According to DFT-r2SCAN, a Ga-on-Si substitution (site 1 of 9) in ordered Sn0.0625Ge0.375Si0.5625 (space group Pm) (1 out of 18) has a lattice parameter a of 6.820 Å, a unit cell dimension b of 3.937 Å, a c of 13.08 Å, a doped-site bond distance d_avg, averaged over the 4 nearest neighbours of 2.408 Å and a change in cell volume per atom of 0.276 %.

At the DFT-r2SCAN level, CaCrF5 (space group C2/c) shows a lattice parameter a of 8.961 Å, a unit cell dimension b of 6.455 Å and a c of 7.526 Å. Experimentally, it has a = 9.005, b = 6.472, c = 7.533 Å (crystal structure refinement, on the paper's own axes).